First-principles data

Calculations on crystalline borazine (BNH2) with HSE06+D3(BJ) (remark: without LO-TO splitting) yield a top zone-centre optical mode of 3649 cm⁻¹. Measurements on BNH2 (P43212) find a highest zone-centre phonon of 3442 cm⁻¹ (105 K, ATR infrared spectroscopy).

With HSE06, we obtain for Sr3Pb5O8 (I4mm) (fixed Ba3Pb5O8 cell) a calculated minimum direct energy gap of 2.923 eV, a hole eff. mass (directional harmonic avg.) of 2.179 m0 and an optical transition energy (median) of 6.032 eV.

With MS-PBEl, we obtain for tantalum trialuminide (Fm-3m) a DOS within ~0.2 eV of EF of 0.893 states/eV per atom and a mean Fermi speed of 3.741 10⁵ m/s.

Calculations on WMoAuAl5 (Pmm2) with HSE06 yield a calculated band-gap energy of 0.00 eV.

With PET-OMAD-S (machine-learned potential), we obtain for rock-salt zinc(II) sulfide (Fm-3m) a ΔEf of -0.56 eV per atom. Experimentally, ZnS (sphalerite, F-43m) has a formation enthalpy of -206 kJ/mol (298 K).

With PBEsol+D3(BJ), we obtain for Cd2Al2O4Se (P-3m1) (remark: doubtful: it includes the strain energy of another functional's geometry) a ΔEf of -1.80 eV per atom.

With PBEsol, we obtain for Co3Ir3Al5Ge (Cmm2) a DOS within ~0.4 eV of EF of 0.373 states/eV per atom, a spin polarization near EF of 12.76 % and a highest spin moment of any atom of 0.586 Bohr magnetons.

With BEEF-vdW, we obtain for Cs2SnCl4I2 (I4/mmm) a ΔEf of -1.51 eV per atom.

Calculations on ZrNiAs (Cmcm) (+1.6% biaxial strain parallel to (001), zero out-of-plane strain) with PBEsol+DMFT yield a maximum long-time d-shell magnetic moment in the paramagnetic phase of 0.067 Bohr magnetons, an instantaneous d-shell moment (maximum over sites) of 1.045 Bohr magnetons and a quasiparticle mass enhancement of 1.123.

Calculations on ZrFeCo4 (F-43m) with r2SCAN yield a DOS within ~0.2 eV of EF of 0.746 states/eV per atom, a spin polarization near EF of -44.80 %, a highest spin moment of any atom of 3.107 Bohr magnetons and a local orbital moment on the most magnetic species of 0.075 Bohr magnetons.

Calculations on AgCuHgSnSe4 (Aem2) with HSE06 (remark: doubtful: it includes the strain energy of another functional's geometry) yield a ΔEf of -0.29 eV per atom.

Calculations on YWAs3 (P2_1/m) (-1.5% biaxial strain parallel to (001)) with WC yield a reflectance at 589 nm of 39.50 %, a n(589 nm) of 2.629, an optical extinction coefficient at a wavelength of 589 nm of 2.053, a n(193 nm) of 1.549 and an optical extinction coefficient at a wavelength of 193 nm of 1.706.

Calculations on CaInI3 (P2_1/m) with rVV10 yield an atomic volume of 41.2 Å3/atom.

Calculations on Zr4Mo7Ge6 (Im-3m) with MACE-MPA-0 (machine-learned potential) yield an atomic volume of 17.3 Å3/atom.

Calculations on TaVO5 (Pmc2_1) with PBEsol yield a conduction-band effective mass of 1.67 m0.

With SevenNet-l3i5 (machine-learned potential), we obtain for Mg2TiSiN4 (Pmc21) an atomic volume of 11.7 Å3/atom.